Simulation summary

Na5H4F [R-3m] | mBJ | hole mass (harmonic mean over directions): 4.736 m_e
Au4MnTe4 [I-42m] | PBEsol+SOC | net moment: 0.43 μB per atom
Pb2SnS3 [Pmmn], under biaxial strain of +0.5% in the (001) plane | PET-OMAD-S (machine-learned potential) | volume: 25.4 Å³ per atom
Mn7Pb [Fm-3m] | LDA (VWN) | net moment: 3.07 μB per atom
CoNi2Cu5 [C2/m] | DFT (r2SCAN) | energy of formation: 0.08 eV per atom
Ru2Co3Ni [Pm] | PET-OMat-S (machine-learned potential) | bulk modulus: 191 GPa
Ta2NiAs [P21/m], +2% biaxial strain in the (100) plane | DFT (r2SCAN) | lattice constant a: 5.046 Å | lattice constant b: 3.652 Å | lattice constant c: 7.193 Å | density: 13.27 g/cm³ | mean distance to the nearest neighbour: 2.445 Å | shortest distance from Ta to its first shell of neighbours: 2.553 Å
Ca2AlTaO6 [Fm-3m] | HLE17 | onset of strong absorption (10 per μm): 4.638 eV | reflectance at 589 nm: 12.66 % | refractive index at 589 nm: 2.105 | extinction coefficient at 589 nm: 0.000 | refractive index at 193 nm: 1.918 | extinction coefficient at 193 nm: 0.784
wurtzite zinc telluride [P6_3mc] | DFT-LDA | mean electron mass: 0.09 electron masses [measured: ZnTe (cubic, F-43m): electron mass 0.122 m_e]
M-yttrium orthotantalate [C2/c] | DFT (PBEsol) (remark: without LO-TO splitting) | top optical phonon: 806 cm⁻¹ [measured: highest zone-centre phonon 825 cm⁻¹ (powder, Raman at room temperature)]
TiRu2Ni [P4/mmm], fixed WRu2Ni cell | DFT (PBEsol) | density of states within about 0.2 eV of the Fermi level: 1.003 states/eV per atom | mean Fermi velocity: 3.871 10⁵ m/s | shear modulus (Hill average): 102.3 GPa | Young's modulus (Hill average): 268.0 GPa | elastic constant C11: 340.1 GPa | elastic constant C12: 159.9 GPa
KRuO3 [Pm-3m] | DFT (PBEsol) | energy of formation: -1.25 eV per atom
Ge2STe [R3m], under biaxial strain of +1.5% in the (0001) plane | optB88-vdW | energy relative to the unstrained cell: 2.994 meV/atom | mean in-plane stress, positive in tension: 1.237 GPa
VCrFe4 [F-43m] | SCAN (remark: doubtful) | calculated band gap: 0.00 eV
Ta2WMoSe8 [P-6m2] | LAK (remark: doubtful: it includes the strain energy of another functional's geometry) | energy of formation: -0.68 eV per atom
LiCaBN2 [I-4m2] | AM05+U | shear modulus (Hill average): 13.00 GPa | Young's modulus (Hill average): 36.46 GPa | elastic constant C11: 75.36 GPa | elastic constant C12: 61.67 GPa | elastic constant C13: 47.64 GPa
Pt6Se [R-3m] | DFT-LDA | density of states within about 0.2 eV of the Fermi level: 0.660 states/eV per atom
CaPtSi3 [Cmmm] | DFT (r2SCAN) | density of states within about 0.2 eV of the Fermi level: 0.310 states/eV per atom
CuZrF6 (copper(II) hexafluorozirconate) [I4/m] | MACE-MPA-0 (machine-learned potential) | volume: 17.1 Å³ per atom
TaWIrNi5 [Amm2] | DFT (PBEsol) | volume: 12.2 Å³ per atom
CdSn3O4 [I4mm], under 6 GPa pressure | DFT-LDA | calculated smallest direct gap: 1.018 eV
Fe5Pt4Ni4 [I4/m], under 2 GPa pressure | EAM (force field) | volume: 11.7 Å³ per atom
KLiNb2S6 [R3], under biaxial strain of +3% in the (10-10) plane | MN15 | calculated band gap: 3.50 eV
NbRh3 [P6_3/mmc] | rVV10 | energy of formation: -0.49 eV per atom
PrTiGe [P4/nmm], under biaxial strain of +2.4% in the (100) plane | DFT (PBEsol) (remark: doubtful) | net moment: 0.74 μB per atom
ScY2AlGaN5 [Cm] | PET-OMat-S (machine-learned potential) | energy of formation: -1.26 eV per atom
CaPt2AlSn [P4/nmm], +1% [110] uniaxial strain | DFT (r2SCAN) | density of states within about 0.2 eV of the Fermi level: 0.531 states/eV per atom | energy relative to the unstrained cell: -0.064 meV/atom | uniaxial stress, positive in tension: 0.109 GPa
Gd2CuO4 [I4/mmm] | N12 (remark: doubtful: it includes the strain energy of another functional's geometry) | energy of formation: -2.58 eV per atom
Ca3PtPd8 [R-3m] | DFT (PBEsol) | lowest optical phonon at the zone centre (negative if imaginary): 63.33 cm⁻¹
Co2Ga2Se5 [P-3m1], at 4.5 GPa | optB88-vdW | volume: 20.0 Å³ per atom
AmCl3 [P63/m] | DFT (PBEsol) | elastic constant C44: 29.57 GPa | largest spin moment on one atom: 5.794 μB | Poisson's ratio (Hill average): 0.270 | longitudinal speed of sound in a polycrystal: 3.312 km/s | transverse speed of sound in a polycrystal: 1.859 km/s | elastic Debye temperature: 213.5 K
AgAlIBr3 [P1] | DFT (PBEsol) | volume: 34.0 Å³ per atom